Calculated properties

Calculations on hexagonal lanthanum oxysulphide with PBE0@PBE yield a computed band gap of 5.19 eV.
With GGA-PBE, we obtain for a (101) film of ZnPd (thickness ≈ 9 Å, Mg substituted for the outermost Zn) a D(E) averaged from about 0.2 eV below to about 0.2 eV above EF of 0.323 states/eV per atom.
With SevenNet-l3i5 (machine-learned potential), we obtain for As replacing Te (As_Te) in hexagonal zinc telluride (P6₃mc) (1/18 substitution) a ΔE_sub of 0.83 eV.
Calculations on a neutral O interstitial (Oᵢ) in ordered PtS₀.₂₅SeTe₀.₇₅ (P3m1) (36-atom supercell) with PBE+D3(BJ) yield a D(E) averaged from about 0.4 eV below to about 0.4 eV above EF of 0.309 states/eV per atom.
With GGA-PBE, we obtain for the (001) Au₂Mn surface (I4/mmm) (12.9 Å thin film) a magnetization M of 1.38 μ_B/atom.
With GGA-PBEsol, we obtain for CsCl-type GaRu a D(E) averaged from about 0.4 eV below to about 0.4 eV above EF of 0.786 states/eV per atom.
Calculations on NaLiTa2O6 (R3) with GGA-PBE yield an a of 5.398 Å, a lattice parameter c of 13.89 Å, a mass density of 6.931 g/cm3, an average nearest-neighbor distance of 2.001 Å and an avg. distance from Ta to its 6 NNs of 2.006 Å.
With PBE+D3(BJ), we obtain for C replacing F (C_F) in Li₂F (P3̄m1) (1/9 substitution) a D(E) averaged from about 0.4 eV below to about 0.4 eV above EF of 0.188 states/eV per atom.
Calculations on a sheet of MoSSe with GGA-PBEsol (remark: doubtful) yield an IP of 5.34 eV.
Calculations on Sn4Se5S3 (Cm) with MACE-MPA-0+D3(BJ) (machine-learned potential) yield a Hill-averaged shear modulus GH of 19.86 GPa, a Young's modulus (Voigt–Reuss–Hill average) of 49.02 GPa and a Poisson's ratio (Voigt–Reuss–Hill average) of 0.234.
Calculations on TaNbN2 (P321) with GGA-PBEsol yield a mass density of 11.18 g/cm3, an average nearest-neighbor distance of 2.073 Å, an a of 5.182 Å, a lattice parameter c of 5.783 Å, an avg. distance from Ta to its 3 NNs of 2.110 Å and an avg. distance from Nb to its 3 NNs of 2.112 Å.
Calculations on ZnPS₃ (C2/m) with HSE06@PBE yield a computed minimum direct energy gap of 3.503 eV.
Experiment gives TiSi2 (Fddd) a = 4.8, b = 8.268, c = 8.552 Å (diffraction, on the paper's own axes). Calculations on C54 titanium disilicide with r²SCAN yield an a of 4.784 Å, a unit-cell parameter b of 8.237 Å and a lattice parameter c of 8.519 Å.
With PBE+D3(BJ), we obtain for cupric selenide (P4/nmm) a computed band gap of 0.00 eV.
With GGA-PBE, we obtain for the (110) B2 nickel monoaluminide surface (12.3 Å thin film) a D(E) averaged from about 0.2 eV below to about 0.2 eV above EF of 0.493 states/eV per atom.
Calculations on ordered In₀.₆₂₅Al₀.₃₇₅N (P3m1) with GGA-PBE yield an a of 3.399 Å and a lattice parameter c of 22.34 Å.